Simulation summary

MgFe20Al2B6 (Fm-3m) was studied in DFT-PBE, where its total magnetic moment per atom equals 1.34 μB/atom.

Within PET-OMat-S (machine-learned potential), B1 In2 N3 (P3m1, no. 156) (remark: without LO-TO splitting) is found to have a maximum zone-center phonon frequency (no LO-TO splitting) of 1195 cm^-1.

Br2 Cr2 I1 P1 (Pmm2, no. 25) (FM state) was studied in DFT (LDA), where its mean atomic volume equals 23.2 Å³/atom.

Cu2OSe (P-6m2) was studied in DFT-PBEsol (remark: doubtful), where its density of states within about 0.4 eV of the Fermi energy equals 0.501 states/eV per atom and its spin polarization around the Fermi energy equals -13.08 %.

Within DFT-PBEsol, Br2 K1 P1 Ti1 (P-6m2, no. 187) is found to have a mean atomic volume of 27.7 Å³/atom.

indium gallium telluride (InGaTe2) (R3m, no. 160) was studied in PBE+D3(BJ), where its G_VRH equals 14.89 GPa, its VRH Young's modulus equals 37.31 GPa, its elastic constant C11 equals 59.74 GPa, its elastic constant C12 equals 16.26 GPa, its elastic constant C13 equals 13.29 GPa and its elastic constant C33 equals 31.86 GPa.

C1 Ge1 O8 Si2 (C2, no. 5) was studied in DFT-PBE, where its me* equals 0.63 m_e.

Within HSE06@PBE, Ge1 Nb1 S8 Si1 Y1 (I-4m2, no. 119) (-3% isotropic strain within the (001) plane) is found to have a calculated lowest direct bandgap of 1.987 eV.

Within DFT-PBE, tantalum titanium vanadium carbide (Ta2TiVC4) (Pmmm, no. 47) (+0.8% isotropic strain within the (010) plane) is found to have a density of states within about 0.2 eV of the Fermi energy of 0.381 states/eV per atom.

Within DFT-PBE, nickelous oxide (Fm-3m, no. 225) (remark: not the ground state) is found to have a Voigt-Reuss-Hill Poisson ratio ν_VRH of 0.335, an aggregate compressional wave velocity VP of 6.478 km/s, a polycrystalline transverse sound velocity of 3.230 km/s and a θD^el of 509.1 K. Experiment gives NiO (Fm-3m) a Poisson's ratio of 0.28 (single crystal, 298 K), a longitudinal speed of sound of 6.6 km/s (293 K), a transverse speed of sound of 3.68 km/s (293 K) and a Debye temperature of 578 K (NaCl structure, from elastic constants, from measured elastic constants).

LiAg2 intermetallic (P-3m1, no. 164) was studied in DFT-PBEsol, where its density of states within about 0.2 eV of the Fermi energy equals 0.278 states/eV per atom, its average vF equals 11.23 10⁵ m/s, its G_VRH equals 26.41 GPa, its VRH Young's modulus equals 70.78 GPa, its elastic constant C11 equals 143.5 GPa and its elastic constant C12 equals 69.17 GPa.

Within DFT (LDA), Si2N2O (Cmc21) is found to have a lowest zone-center optical phonon frequency (negative if imaginary) of 178.0 cm^-1.

Mo2 S1 Te3 (P3m1, no. 156) (P3m1 chemical order, 18% hetero-pairs) was studied in rev-vdW-DF2, where its heat of formation equals -0.40 eV atom⁻¹.

Within DFT-PBEsol, Ba1 Hf1 O6 Sr1 Zr1 (P4_2/mmc, no. 131) is found to have a mean atomic volume of 14.2 Å³/atom.

cubic niobium(III) nitride was studied in DFT-PBEsol, where its heat of formation equals -1.20 eV atom⁻¹. Experimentally, NbN (phase not stated) has a formation enthalpy of -59 kcal/mol (298 K).

ScAs (F-43m) was studied in DFT-PBEsol, where its orientationally averaged electronic relative permittivity εr,∞ equals 8.801, its orientationally averaged refractive index in the long-wavelength limit equals 2.967 and its ne − no equals 0.000.

Within GW (G0W0@PBE), wurtzite gallium mononitride is found to have a calculated lowest direct bandgap of 2.834 eV. Experimentally, it has a band gap of 3.39 eV (300 K).

Within PBE+D3(BJ), ZnCl2 (R-3m) is found to have a me* of 0.37 m_e.

Within MACE-MPA-0 (machine-learned potential), PdNi3Si4 (Pm) is found to have a bulk modulus of 159 GPa.

Within r²SCAN+rVV10, WMo3O12 (Pm) (-2.4% biaxial strain in the (001) plane) is found to have a strain-induced change in total energy of 13.02 meV atom⁻¹ and a direction-averaged in-plane stress σip (positive for tension) of -7.264 GPa.

CaF2-type cobalt disilicide was studied in DFT (LDA), where its lowest zone-center optical phonon frequency (negative if imaginary) equals 345.4 cm^-1.

Within DFT-PBEsol, Hg2 S1 Se1 (P3m1, no. 156) (remark: without LO-TO splitting) is found to have a maximum zone-center phonon frequency (no LO-TO splitting) of 268 cm^-1.

Within DFT-r2SCAN, O5 Sb1 Ta1 (Pm, no. 6) is found to have a me* of 0.48 m_e.

Within GW (G0W0@PBE), B1 Ga1 N2 (P3m1, no. 156) is found to have a calculated energy gap of 2.18 eV.

Within SCAN, YScBN3 (Imm2) is found to have a calculated lowest direct bandgap of 1.132 eV.

tantalum vanadium nitride (TaV4N5) (R-3m, no. 166) (P = 8 GPa) was studied in DFT-PBEsol, where its density of states within about 0.2 eV of the Fermi energy equals 0.716 states/eV per atom.

Mg2 S3 Se2 Zn3 (R3m, no. 160) was studied in revTPSS (remark: doubtful: it includes the strain energy of another functional's geometry), where its heat of formation equals -0.95 eV atom⁻¹.

tungsten diarsenide (P6_222, no. 180) was studied in SevenNet-0 (machine-learned potential), where its heat of formation equals 0.31 eV atom⁻¹.

CuInAl (Amm2) (+1.5% uniaxial strain along [100]) was studied in DFT-PBEsol, where its density of states within about 0.4 eV of the Fermi energy equals 0.341 states/eV per atom.

Ge1 Pb3 Sn3 (Cm, no. 8) was studied in DFT (LDA), where its mean atomic volume equals 33.0 Å³/atom.

Within optB86b-vdW, potassium copper selenide (KCu4Se3) (P4/mmm, no. 123) is found to have a density of states within about 0.2 eV of the Fermi energy of 0.413 states/eV per atom.

Within rev-vdW-DF2, manganese bismuth telluride (MnBi2Te4) (R-3m, no. 166) (-3% isotropic strain within the (0001) plane) is found to have an a of 4.189 Å, a unit cell dimension c of 42.30 Å, a ρ of 7.622 g/cm^3, an avg. NN distance rNN of 2.966 Å, a smallest first-neighbour distance of bismuth of 3.036 Å and a maximum distance from Bi to its first-shell neighbors of 3.280 Å. Experiment gives unstrained MnBi2Te4 (R-3m) a = 4.328, c = 40.912 Å (single crystal, single-crystal X-ray diffraction).